Computed values

Ga2FeO4 (space group I4_1/amd, tetragonal) was studied in HSE06 hybrid DFT, where its calculated band gap Eg equals 1.92 eV. Within HSE06 hybrid DFT, CeAsO4 (cerium(III) arsenate) (space group I4_1/amd, tetragonal) is found to have a calculated band gap Eg of 3.57 eV. GaHo3S6 (space group Cmc2_1, orthorhombic) was studied in HSE06 hybrid DFT (remark: 4f levels left out), where its calculated band gap Eg equals 3.06 eV. Experiment gives it a band gap of 3.03 eV (powder, optical absorption edge). Ti4GeAs7 (space group Pm, monoclinic) was studied in r2SCAN meta-GGA, where its calculated band gap Eg equals 0.00 eV. Within r2SCAN meta-GGA, In3Hf (space group I4/mmm, tetragonal) is found to have a calculated band gap Eg of 0.00 eV. MgCaK2Br6 (space group P2_1/c, monoclinic) was studied in HSE06 hybrid DFT, where its calculated band gap Eg equals 5.68 eV. Within HSE06 hybrid DFT, YSe2S (space group Cmcm, orthorhombic) is found to have a calculated band gap Eg of 0.00 eV. Within r2SCAN meta-GGA, PuTl2F6 (space group P4_2/mnm, tetragonal) is found to have a calculated band gap Eg of 1.56 eV. PuRb3Cl6 (space group P2_1/c, monoclinic) was studied in HSE06 hybrid DFT, where its calculated band gap Eg equals 3.78 eV. KCeSiS4 (space group P21) was studied in HSE06 hybrid DFT, where its calculated band gap Eg equals 3.50 eV. Measurements on it find a band gap of 2.68 eV (powder, diffuse reflectance). CeLi2S3 (space group C2/c, monoclinic) was studied in HSE06 hybrid DFT, where its calculated band gap Eg equals 2.05 eV. CrTl3Li3Br8 (space group C2/m, monoclinic) was studied in r2SCAN+U+rVV10, where its calculated band gap Eg equals 1.20 eV. C12H18O2S (space group P-1, triclinic) was studied in HSE06 hybrid DFT, where its calculated band gap Eg equals 5.22 eV. C23H15BrO (space group P2_1, monoclinic) was studied in r2SCAN+rVV10, where its calculated band gap Eg equals 2.48 eV. SnYCsTe3 (space group P2_1/m, monoclinic) was studied in HSE06 hybrid DFT, where its calculated band gap Eg equals 1.37 eV. Within HSE06 hybrid DFT, Ba4CaZr5O15 (space group P4/mmm) is found to have a calculated band gap Eg of 4.65 eV. Within HSE06 hybrid DFT, PdHg2Rb2I4 (space group I4/mmm, tetragonal) is found to have a calculated band gap Eg of 0.35 eV. Au2CuTa (space group P4/mmm, tetragonal) was studied in r2SCAN meta-GGA, where its calculated band gap Eg equals 0.00 eV. KMnGa2(PO4)3·2H2O (space group C2/c, monoclinic) was studied in r2SCAN+U, where its calculated band gap Eg equals 3.72 eV. Within HSE06 hybrid DFT, YTb3S6 (space group R-3, rhombohedral) (remark: 4f levels left out) is found to have a calculated band gap Eg of 3.58 eV. InCuRbBr6 (space group P1, triclinic) was studied in r2SCAN+U+rVV10, where its calculated band gap Eg equals 0.97 eV. Am2NaS3 (space group Immm, orthorhombic) was studied in HSE06 hybrid DFT, where its calculated band gap Eg equals 0.00 eV. Ca2TlCs2F7 (space group I4/mmm, tetragonal) was studied in HSE06 hybrid DFT, where its calculated band gap Eg equals 6.40 eV. cubic perovskite neodymium aluminate (space group Pm-3m, cubic) was studied in HSE06 hybrid DFT (remark: 4f levels left out), where its calculated band gap Eg equals 4.33 eV.